First-principles data

According to DFT-r2SCAN, TaNi4 [I4/m] has a calculated band gap of 0.0 eV.

At the DFT-HSE06 level, Ge7Sn [Cm, monoclinic] shows a calculated band gap of 0.0 eV. Experiment gives Ge7Sn (alloy, Fd-3m) a band gap of 0.44 eV (film, 295 K, micro-photoluminescence peak of the direct band-edge emission).

According to WC, Mn4GaC [I422, tetragonal] (remark: not the ground state; doubtful) has a calculated band gap of 0.0 eV.

According to DFT-HSE06, Cu6TaVSe8 [P-4m2, tetragonal] has a calculated band gap of 1.9 eV.

At the DFT-HSE06 level, HfZr2Pt3Ga3 [Amm2] shows a calculated band gap of 0.0 eV.

At the DD-RSH-CAM+SOC level, In2O3 [C2/m] shows a calculated band gap of 2.9 eV. When In2O3 (bixbyite, Ia-3) is measured, the band gap is 2.7 eV (indirect, from optical absorption, approximate).

At the DFT-PBEsol level, BaBeAsH [P3m1, trigonal] shows a calculated band gap of 1.4 eV.

At the DFT-PBEsol level, VNb2CN2 [Amm2, orthorhombic] shows a calculated band gap of 0.0 eV.

At the HISS+SOC level, chalcopyrite ZnSnP2 [I-42d, tetragonal] (+3% [110] uniaxial strain, lateral dimensions fixed) shows a calculated band gap of 1.8 eV. Measurements on ZnSnP2 (chalcopyrite, I-42d) find a band gap of 1.45 eV (300 K, direct, undoped).

At the DFT-HSE06 level, wurtzite InN [P63mc] shows a calculated band gap of 0.7 eV. In experiments on it, the band gap is 0.7 eV (approximate).

At the HISS+SOC level, ZnSiPSb [Cc, monoclinic] ((001) biaxial strain, ε = -1.5%) shows a calculated band gap of 1.7 eV.

According to HSE06+D3, GaBNAs [P-6m2, hexagonal] has a calculated band gap of 0.6 eV.

At the WC level, A15 V3Pt [Pm-3n, cubic] (+1.5% [110] uniaxial strain, lateral dimensions fixed) shows a calculated band gap of 0.0 eV. When unstrained V3Pt (A15, Pm-3n) is measured, the band gap is 0 eV (a metal, no gap).

At the CAM-B3LYP level, HgMg3Te4 [Amm2, orthorhombic] (+2% [001] uniaxial strain, lateral dimensions fixed) shows a calculated band gap of 4.2 eV.

At the DFT-HSE06 level, Zn2PCl2 [C2/m, monoclinic] (in the unit cell of Hg2PCl2) shows a calculated band gap of 2.7 eV.

At the vdW-DF3-opt1 level, Sc3Pt2Al [Immm] shows a calculated band gap of 0.0 eV.

At the r2SCAN+D3(BJ) level, HfSn2O6 [R-3, rhombohedral] (under 2 GPa) shows a calculated band gap of 3.0 eV.

According to DFT-HSE06, KNaIn2IBr3 [Pm, monoclinic] has a calculated band gap of 3.2 eV.

According to PBEsol+DMFT, W2VSi2C5 [P3m1, trigonal] has a calculated band gap of 0.0 eV.

According to DFT-HSE06, Al5P3As2 [R3m, rhombohedral] has a calculated band gap of 2.1 eV.

According to DFT (LDA), MgLu2HfO6 [R-3, rhombohedral] has a calculated band gap of 4.2 eV.

According to DFT-HSE06, BaCa3Be2N4 [Amm2] has a calculated band gap of 1.4 eV.

At the HSE12s+SOC level, Hf2Zr3Cu [P4/mmm, tetragonal] shows a calculated band gap of 0.0 eV.

According to DFT (LDA), Zr2MoRu [Fm-3m, cubic] has a calculated band gap of 0.0 eV.